Experimentally, ZrC (Fm-3m) has a volume of 12.98 Å³/atom (298 K, diffraction). Calculations on rock-salt ZrC (Fm-3m) with PBEsol yield a cell volume per atom of 12.7 Å³ per atom.
With PBE, we obtain for GaAlPBi (No. 25) a cell volume per atom of 26.6 Å³ per atom.
In the lab, unstrained BAs (F-43m) shows a volume of 13.63 Å³/atom (diffraction). With LDA, we obtain for BAs (P63/mmc) (+0.5% biaxial strain in the (0001) plane) a cell volume per atom of 17.7 Å³ per atom.
Calculations on Na2ZnSnO4 (No. 2) with MACE-MPA-0+D3(BJ) (machine-learned potential) yield a cell volume per atom of 11.6 Å³ per atom.